formula & symmetry & case & expt. & functional & remark & result \\
\hline
NbHoO$_4$ & No. 15 & - & band gap 4.93 eV (monoclinic fergusonite, powder, UV-vis diffuse reflectance) & DFT-r2SCAN & 4f levels left out & calculated band gap E$_g$ 4.14 eV \\
CuZn2GaS4 & I-42m & (102) surface, slab: large & - & the study of adsorption in HSE06 (starting from r2SCAN's structures) & - & adsorption energy E$_{ads}$ of CO calculated with the HSE06 hybrid functional -0.53 eV \\
Rb$_8$Zn$_4$Ge$_4$O$_{17}$ & No. 4 & - & - & DFT-r2SCAN & - & bulk modulus B 60 GPa \\
NiPt2Be3 & P-3m1 & - & - & DFT-r2SCAN & - & volume per atom 10.5 Å³/atom \\
CuZr$_2$Sb$_3$ & No. 115 & - & - & DFT-r2SCAN & - & shear modulus G 48 GPa; elastic modulus (E) 123 GPa \\
Mo$_3$Lu$_2$O$_{12}$ & No. 15 & - & - & DFT-HSE06 & - & calculated minimum direct energy gap 4.59 eV \\
GaAuHf & No. 186 & - & - & DFT-r2SCAN & - & heat of formation -0.59 eV per atom \\
Al$_3$Si & No. 221 & - & - & DFT-r2SCAN & - & heat of formation 0.15 eV per atom \\
CuGeO$_3$ & No. 12 & - & - & r2SCAN+U+rVV10 & - & net spin moment 0.00 μ_B/atom \\
Bi$_2$SnMg & No. 122 & (2 1 1) surface plane & - & r2SCAN+rVV10 & - & E$_{surf}$ 0.50 J m⁻² \\
WTeSe & Pnnm & - & - & DFT-r2SCAN & - & net spin moment 0.00 μ_B/atom \\
Sc$_3$CO$_2$ & No. 70 & - & - & DFT-r2SCAN & - & net spin moment 0.00 μ_B/atom \\
WB$_3$ & No. 164 & (10$\bar{1}$0) surface plane & - & DFT-r2SCAN & - & E$_{surf}$ 3.17 J m⁻² \\
Mg3FePt12 & P4/mmm & - & - & DFT-r2SCAN & the magnetic order is undecided & maximum local moment m$_{max}$ 3.55 Bohr magnetons; volume magnetization μ$_{0M}$ 0.00 T; magnitude of the spin polarisation P at the Fermi energy 0.00 %; energy of the lowest non-ferromagnetic order relative to the ferromagnetic state -2 meV per magnetic atom \\
ordered CsRbBa$_{0.5}$Sr$_{0.5}$ThO$_4$ & No. 3 & - & - & G0W0@r2SCAN & - & calculated G₀W₀ gap 5.08 eV \\
Zr$_2$Sc$_6$C$_7$ & No. 225 & - & - & DFT-r2SCAN & - & volume per atom 13.9 Å³/atom \\